{"compound": "tetragonal LaScGa2", "space_group": "#123", "method": "PET-MAD-S 1.6 (machine-learned potential)", "remark": "without LO-TO splitting", "highest zone-center phonon frequency [cm⁻¹]": 188}
{"compound": "tetragonal ordered Sc0.5In0.5N", "space_group": "#129", "system": "+1.5% biaxial (001) strain at constant perpendicular cell length", "method": "HSE06", "calculated band gap [eV]": 1.61}
{"compound": "trigonal K3InNb2O8", "space_group": "#164", "method": "r²SCAN", "mean electron effective mass [electron masses]": 1.02}
{"compound": "monoclinic Mg6IrRh2Cu3", "space_group": "#12", "method": "PET-OMAD-S (machine-learned potential)", "remark": "without LO-TO splitting", "highest zone-center phonon frequency [cm⁻¹]": 338}
{"compound": "triclinic Cs3CuF6", "space_group": "#2", "method": "PBEsol", "net magnetic moment [μB per atom]": 0.20}
{"compound": "Ti2Pt2S7Te", "space_group": "Cm", "method": "PBEsol", "shear modulus (Hill average) [GPa]": 26.78, "Young's modulus (Hill average) [GPa]": 68.10, "highest zone-centre vibration of the computed cell [cm⁻¹]": 420.5, "Poisson's ratio (Hill average)": 0.271, "longitudinal speed of sound in a polycrystal [km/s]": 3.771, "transverse speed of sound in a polycrystal [km/s]": 2.112}
{"compound": "trigonal Sn2As2Te5", "space_group": "#164", "method": "HSE06", "calculated band gap [eV]": 0.30}
{"compound": "B11 TiCu", "system": "-2.4% (100) biaxial strain", "method": "PET-OMAD-S (machine-learned potential)", "volume [Å³ per atom]": 13.6, "experiment": "unstrained TiCu (P4/nmm): volume = 14.22 Å³/atom (diffraction)"}
{"compound": "monoclinic PdSiS3", "space_group": "#12", "method": "r2SCAN+rVV10", "remark": "without LO-TO splitting", "highest zone-center phonon frequency [cm⁻¹]": 570}
{"compound": "Ti4Co7Ni", "space_group": "P2/m", "system": "at 10 GPa", "method": "EAM (force field)", "remark": "without LO-TO splitting", "highest zone-center phonon frequency [cm⁻¹]": 455}
{"compound": "rhombohedral InAl3NSb3", "space_group": "#160", "method": "r2SCAN+rVV10", "formation energy [eV per atom]": -0.11}
{"compound": "tetragonal HfV2N", "space_group": "#129", "system": "in the TiV2N lattice", "method": "r²SCAN", "mean distance to the nearest neighbour [Å]": 2.198, "mean distance from the Hf site to its 5 nearest neighbours [Å]": 2.166}
{"compound": "Ba2AlTaO6", "space_group": "Fm-3m", "system": "at 8 GPa", "method": "LDA", "remark": "without LO-TO splitting", "highest zone-center phonon frequency [cm⁻¹]": 842}
{"compound": "tetragonal NaAlSe2", "space_group": "#140", "method": "PBEsol", "static dielectric constant": 12.6}
{"compound": "cubic CsRbSiH6", "space_group": "#216", "method": "PBEsol", "volume [Å³ per atom]": 15.3}
{"compound": "BeCd4SSe4", "space_group": "Imm2", "method": "PET-OMAD-S (machine-learned potential)", "volume [Å³ per atom]": 24.9}
{"compound": "orthorhombic FeSbO4", "space_group": "#65", "method": "r2SCAN+rVV10", "largest spin moment on one atom [μB]": 4.101}
{"compound": "orthorhombic Ca3SiO", "space_group": "#74", "system": "[010] axis strained uniaxially by -2.4%", "method": "HSE06", "calculated smallest direct gap [eV]": 0.376, "energy relative to the unstrained cell [meV/atom]": 4.854, "uniaxial stress, positive in tension [GPa]": -3.182, "experiment": "unstrained Ca3SiO (Imma): band gap = 0.87 eV (powder, diffuse reflectance)"}
{"compound": "In2GaP2As", "space_group": "I-4m2", "system": "+3% biaxial strain in the (001) plane", "method": "PBEsol", "lowest optical phonon at the zone centre (negative if imaginary) [cm⁻¹]": 57.61, "mean lattice thermal conductivity at 300 K [W/(m K)]": 18.47, "lattice thermal conductivity across the c axis at 300 K [W/(m K)]": 21.09, "mean lattice thermal conductivity at 300 K with a single isotope of each element [W/(m K)]": 18.61}
{"compound": "trigonal Cr2MoVN4", "space_group": "#156", "system": "+2.4% (0001) biaxial strain", "method": "r²SCAN", "lattice constant a [Å]": 2.826, "lattice constant c [Å]": 10.42, "density [g/cm³]": 7.076, "mean distance to the nearest neighbour [Å]": 2.076, "shortest distance from N to its first shell of neighbours [Å]": 2.046, "longest distance from N to its first shell of neighbours [Å]": 2.141}
{"compound": "tetragonal MgCd2Hg2Se5", "space_group": "#119", "method": "r²SCAN", "formation energy [eV per atom]": -0.70}
{"compound": "trigonal InGa7Se6S2", "space_group": "#156", "system": "[11-20] axis strained uniaxially by -1%", "method": "rVV10", "energy relative to the unstrained cell [meV/atom]": 0.616, "uniaxial stress, positive in tension [GPa]": -0.789}
{"compound": "tetragonal TlCuTe", "space_group": "#129", "method": "rVV10", "volume [Å³ per atom]": 27.1}
{"compound": "tetragonal SrAuGe3", "space_group": "#107", "method": "SevenNet-0 (machine-learned potential)", "shear modulus (Hill average) [GPa]": 8.31, "Young's modulus (Hill average) [GPa]": 23.86, "elastic constant C11 [GPa]": 69.28, "elastic constant C12 [GPa]": 59.81, "elastic constant C13 [GPa]": 57.01, "elastic constant C33 [GPa]": 74.69}
{"compound": "hexagonal Sc3In", "space_group": "#194", "method": "r²SCAN", "density [g/cm³]": 4.464, "mean distance to the nearest neighbour [Å]": 3.173, "lattice constant a [Å]": 6.437, "lattice constant c [Å]": 5.177, "mean distance from the Sc site to its 12 nearest neighbours [Å]": 3.205, "experiment": "density = 4.38 g/cm³ (hexagonal), a = 6.42, c = 5.18 Å (X-ray diffraction)"}
{"compound": "rhombohedral CdHg6Te7", "space_group": "#160", "method": "PET-MAD-S 1.6 (machine-learned potential)", "volume [Å³ per atom]": 35.5}
{"compound": "orthorhombic TiMo3", "space_group": "#71", "method": "OFR2", "formation energy [eV per atom]": -0.14}
{"compound": "tetragonal PdCo8", "space_group": "#139", "method": "r²SCAN", "density of states within about 0.2 eV of the Fermi level [states/eV per atom]": 0.722, "spin polarisation near the Fermi level [%]": -64.15, "largest spin moment on one atom [μB]": 1.976}
{"compound": "Ta4WMoAg2", "space_group": "Amm2", "method": "PET-OMAD-S (machine-learned potential)", "shear modulus (Hill average) [GPa]": 55.83, "Young's modulus (Hill average) [GPa]": 153.3, "Poisson's ratio (Hill average)": 0.373, "longitudinal speed of sound in a polycrystal [km/s]": 4.286, "transverse speed of sound in a polycrystal [km/s]": 1.929, "elastic Debye temperature [K]": 252.6}
{"compound": "cubic BaSrYAsO6", "space_group": "#216", "method": "r²SCAN", "volume [Å³ per atom]": 13.4}
{"compound": "Ta4Cu2Ni", "space_group": "Cmmm", "method": "HSEsol", "calculated band gap [eV]": 0.00}
{"compound": "Sr2AuAs", "space_group": "R-3m", "method": "HSE06", "calculated smallest direct gap [eV]": 0.905}